Q: What does DD-RSH-CAM give for Ac2GaN3 (space group C2/c, monoclinic) (against: GaN)?
A: The computed DD-RSH-CAM band gap is 2.88 eV.

Task: estimate the r²SCAN+rVV10 result for NiPt2 (space group P-3m1).
Answer: maximum atomic magnetic moment μ_max 1.16 Bohr magnetons, saturation magnetic polarisation Js 0.00 T, Fermi-level spin polarization magnitude 0.00 % and energy of the lowest non-ferromagnetic order relative to the ferromagnetic state -44 meV per magnetic atom

Task: estimate the DFT (PBEsol) result for InGa2AlO6(100) surface (space group C2/m, monoclinic).
Answer: surface energy γ 0.58 J/m2

Task: estimate the r²SCAN, against HSE06's band edges result for an arsenic dopant on a selenium site (As_Se) in CsDyMgSe3 (space group Cmcm, orthorhombic) (remark: 4f levels left out).
Answer: donor transition level below the conduction band minimum 2.99 eV, dopant acceptor level above the VBM 0.97 eV and depth of the defect's deepest level from the nearer band edge 0.97 eV

Task: estimate the r2SCAN meta-GGA result for Ni24Ru3OsZn4 (space group Amm2).
Answer: B0 204 GPa

Task: estimate the r²SCAN+rVV10 result for In2Se3 (space group P31m) (no spin).
Answer: E_f -0.63 eV/atom
Experiment gives In2Se3 (α) a formation enthalpy of -0.713 eV/atom (298.15 K, combustion calorimetry).

Task: estimate the r2SCAN meta-GGA result for Al6CON4 (space group P21).
Answer: E_f -1.56 eV/atom

Q: What does r2SCAN meta-GGA give for KLu2Sc3Ir4Au2(001) surface (space group P4/mmm, tetragonal)?
A: The surface energy γ is 0.27 J/m2.

Q: What does DFT-LDA give for YPt3Cu6Au3 (space group Imm2, orthorhombic)?
A: The G is 54 GPa and the elastic modulus is 147 GPa.

Q: What does r2SCAN meta-GGA give for the (11-22) surface of YZn2 (space group P6/mmm) (remark: perhaps lowered by a distortion)?
A: The surface energy γ is 1.17 J/m2.

Task: estimate the r2SCAN meta-GGA result for Zr3TeO8 (space group Pca21, orthorhombic).
Answer: G 41 GPa and elastic modulus 108 GPa

Q: What does HSE06 hybrid DFT give for KAlAs4 (space group Pnma)?
A: The E_f is -0.40 eV/atom.

Task: estimate the r2SCAN meta-GGA result for WRh (space group P4/mmm, tetragonal).
Answer: crystallographic density Dx 16.28 g/cc, energy relative to the most stable decomposition products 40 meV per atom, E_coh 6.86 eV/atom and DOS at the Fermi level 0.44 per eV per atom

Task: estimate the r2SCAN meta-GGA result for Th2Ir2Pt4Ga (space group C2/m, monoclinic).
Answer: E_f -0.98 eV/atom

Task: estimate the HSE06 with spin-orbit coupling result for MgHgTe2 (space group Pmc21, orthorhombic).
Answer: minimum direct gap minus fundamental gap from HSE06 with spin-orbit coupling 0.00 eV and SOC-induced band gap narrowing (HSE06) 0.28 eV

Task: estimate the r²SCAN, averaged at 300 K, over all directions result for Li3Cu2Al5S10 (space group I-42d, tetragonal).
Answer: mean hole effective mass mh* 6.04 mₑ

Q: What does r²SCAN+rVV10 give for spinel ZnGa2O4?
A: The m*_DOS,e is 0.27 mₑ, the hole density-of-states effective mass is 13.06 mₑ, the closest approach in energy of the next band to the lowest conduction band in the vicinity of the CBM is 3.50 eV, the m*e along the lightest axis is 0.27 mₑ, the effective electron mass mn* in the direction of largest mass is 0.27 mₑ and the absolute CBM offset between spin channels is 0.00 eV.

Task: estimate the r2SCAN meta-GGA result for Hf2TlH (space group P4/nmm, tetragonal).
Answer: computed electronic band gap 0.00 eV

Task: estimate the r²SCAN+rVV10 result for BiAsSe(101) surface (space group Pnma, orthorhombic).
Answer: surface energy γ 0.44 J/m2

Task: estimate the r²SCAN+rVV10 result for the (110) surface of CuNi2Te2 (space group Pmm2) (no spin).
Answer: surface energy γ 0.49 J/m2

Task: estimate the r²SCAN+rVV10 result for AgBi3(010) surface (space group Imm2, orthorhombic).
Answer: electron work function 4.08 eV

Q: What does r²SCAN+rVV10 give for Na2BaHgTe2 (space group P-3m1, trigonal)?
A: The E_f is -1.20 eV/atom.

Task: estimate the r²SCAN0 result for KZn7Pd7TaF48 (space group P1, triclinic).
Answer: crystallographic density Dx 4.83 g/cc and energy relative to the most stable decomposition products 27 meV per atom

Q: What does RPA, on RPBE's structures give for Ni3Zn2Ge4(0001) surface (space group P-3m1, trigonal) (sites: 2)?
A: The CO adsorption energy E_ads calculated within the random-phase approximation (RPA) is -0.39 eV.

Q: What does r2SCAN meta-GGA give for Li3CuGa4Si8O24 (space group P1, triclinic)?
A: The E_f is -2.61 eV/atom.

Task: estimate the r2SCAN meta-GGA result for ScAu3Zn2 (space group P-3m1, trigonal).
Answer: B0 120 GPa

Task: estimate the HSE06 hybrid DFT result for Rb3BO3 (space group P21/c).
Answer: computed electronic band gap 4.18 eV

Task: estimate the r2SCAN meta-GGA result for Bi2O3 (space group P42/nmc, tetragonal).
Answer: V/N 17.1 A^3/atom
Experimentally, Bi2O3 (P-421c) has a volume of 16.88 Å³/atom (diffraction).

Q: What does r2SCAN meta-GGA give for Mg2As2O7 (space group C2, monoclinic)?
A: The crystallographic density Dx is 3.97 g/cc, the energy relative to the most stable decomposition products is -5 meV per atom and the E_coh is 4.69 eV/atom.
Measurements on Mg2As2O7 (thortveitite type, C2/m) find a density of 4.004 g/cm³ (X-ray density).

Task: estimate the r2SCAN meta-GGA result for the (101) surface of SmPS4 (space group I41/acd) (remark: 4f levels left out).
Answer: semi-local DFT electron affinity (EA) 3.57 eV and ionization potential (semilocal DFT) 6.19 eV

Task: estimate the r²SCAN with the RPA's correction result for a neutral N vacancy in B3C3N2 (space group P-6m2).
Answer: RPA-corrected E_f(V_N) 6.86 eV

Task: estimate the DFT (PBEsol) result for LaHf2N3 (space group P-3m1, trigonal).
Answer: E_f -1.79 eV/atom